First-principles data

Calculations on GaMnHfC (P-6m2, #187) (spins ferromagnetic) with PBEsol yield an average DOS within approximately ±0.2 eV of the Fermi level of 0.590 states/eV per atom, a spin polarization near EF of -22.88 % and a largest local spin magnetic moment μ_spin of 1.369 μ_B.
With LDA, we obtain for Ag7Ge (Fm-3m, #225) (+1% biaxial strain in the (001) plane) an average DOS within approximately ±0.2 eV of the Fermi level of 0.289 states/eV per atom.
Calculations on Cr4Cd2CAs (P-3m1) with HISS (remark: not the ground state; doubtful) yield an average DOS within approximately ±0.2 eV of the Fermi level of 0.471 states/eV per atom.
With HSE06, we obtain for NiPd2IrSi4 (Pm, #6) an average DOS within approximately ±0.2 eV of the Fermi level of 0.164 states/eV per atom.
Calculations on rock-salt TiC (Fm-3m) with BLYP yield an average DOS within approximately ±0.2 eV of the Fermi level of 0.150 states/eV per atom, a Voigt–Reuss–Hill shear modulus of 166.0 GPa, a Young's modulus (Voigt–Reuss–Hill average) of 401.1 GPa, a second-order elastic constant C11 of 450.3 GPa, a second-order elastic constant C12 of 118.4 GPa and a second-order elastic constant C44 of 166.0 GPa. As measured, it has a shear modulus of 186 GPa (face centered cubic), a Young's modulus of 462 GPa (298 K, average value), a C11 of 500 GPa (NaCl structure), a C12 of 113 GPa and a C44 of 175 GPa (NaCl structure).
With r²SCAN, we obtain for NiPt2Rh3Fe2 (Pmm2, #25) (remark: doubtful) an average DOS within approximately ±0.2 eV of the Fermi level of 0.992 states/eV per atom.
With r²SCAN, we obtain for Sr2Pt6Si (C2/m) (+3% uniaxial strain along [100]) an average DOS within approximately ±0.2 eV of the Fermi level of 0.301 states/eV per atom, a ΔE vs. the undeformed cell of 7.723 meV per atom and a σ_uniaxial (tensile > 0) of 4.388 GPa.
Calculations on KPbTa2O6 (Fm-3m) (-1% uniaxial strain along [110]) with WC yield an average DOS within approximately ±0.2 eV of the Fermi level of 0.243 states/eV per atom.
With r²SCAN, we obtain for Au2SrP2 (I4/mmm, #139) an average DOS within approximately ±0.2 eV of the Fermi level of 0.192 states/eV per atom.
With PBEsol+SOC, we obtain for MnMo2Ti (F-43m, #216) an average DOS within approximately ±0.2 eV of the Fermi level of 0.702 states/eV per atom.
With r²SCAN, we obtain for GaBiTe3 (R3m, #160) (on the lattice of BiSbTe3) an average DOS within approximately ±0.2 eV of the Fermi level of 0.751 states/eV per atom.
With r²SCAN, we obtain for NbTiSr2O6 (Fm-3m, #225) an average DOS within approximately ±0.2 eV of the Fermi level of 0.213 states/eV per atom.
Calculations on EuMg2AgSi (I4mm) with PBEsol+SOC yield an average DOS within approximately ±0.2 eV of the Fermi level of 1.377 states/eV per atom, a largest local spin magnetic moment μ_spin of 6.465 μ_B and a largest single-atom μ_orb (magnitude) of 0.528 μ_B.
With LDA, we obtain for HfSe3 (P21/m, #11) (-3% biaxial strain in the (001) plane) an average DOS within approximately ±0.2 eV of the Fermi level of 0.272 states/eV per atom, a ΔE vs. the undeformed cell of 20.25 meV per atom and an average in-plane normal stress (+ tensile, − compressive) of -4.851 GPa.
Calculations on MnFe3Co2Pt4 (Pmm2) (on the lattice of MnFe3Co2Ni4) with PBEsol (remark: doubtful: the cells may be in different spin or electronic states, so their differences needn't come from the stated change) yield an average DOS within approximately ±0.2 eV of the Fermi level of 1.138 states/eV per atom, a spin polarization near EF of 8.51 % and a largest local spin magnetic moment μ_spin of 1.962 μ_B.
Calculations on AlHfMg2 (P4/mmm, #123) with PBEsol yield an average DOS within approximately ±0.2 eV of the Fermi level of 0.429 states/eV per atom and an avg. Fermi velocity vF of 5.367 10⁵ m/s.
With optB86b-vdW, we obtain for Y2Mg (I4/mmm, #139) an average DOS within approximately ±0.2 eV of the Fermi level of 1.450 states/eV per atom and an avg. Fermi velocity vF of 2.055 10⁵ m/s.
With SCAN, we obtain for AuSbSe (C2/m, #12) an average DOS within approximately ±0.2 eV of the Fermi level of 0.207 states/eV per atom.
With optPBE-vdW, we obtain for Pd2PtAl5 (I4/mmm, #139) (on the lattice of Al5PtNi2) an average DOS within approximately ±0.2 eV of the Fermi level of 0.204 states/eV per atom.
With PBEsol+SOC, we obtain for rock-salt PuAs an average DOS within approximately ±0.2 eV of the Fermi level of 3.138 states/eV per atom, a largest local spin magnetic moment μ_spin of 4.478 μ_B and a largest single-atom μ_orb (magnitude) of 2.892 μ_B. In the lab, it shows an ordered moment of 0.67 μB (for Pu).
With PBEsol, we obtain for Nb2InO6 (C2/m) (at 4 GPa) an average DOS within approximately ±0.2 eV of the Fermi level of 0.399 states/eV per atom.
With r²SCAN, we obtain for Ni2PtCo5 (I4/mmm, #139) an average DOS within approximately ±0.2 eV of the Fermi level of 0.861 states/eV per atom, a spin polarization near EF of -68.45 % and a largest local spin magnetic moment μ_spin of 2.018 μ_B.
Calculations on C49 ZrSi2 (+2% biaxial strain in the (010) plane) with LAK yield an average DOS within approximately ±0.2 eV of the Fermi level of 0.224 states/eV per atom.
Calculations on Ni2Co2GeSi (P4mm, #99) with HISS yield an average DOS within approximately ±0.2 eV of the Fermi level of 0.301 states/eV per atom, a spin polarization near EF of 25.78 % and a largest local spin magnetic moment μ_spin of 1.955 μ_B.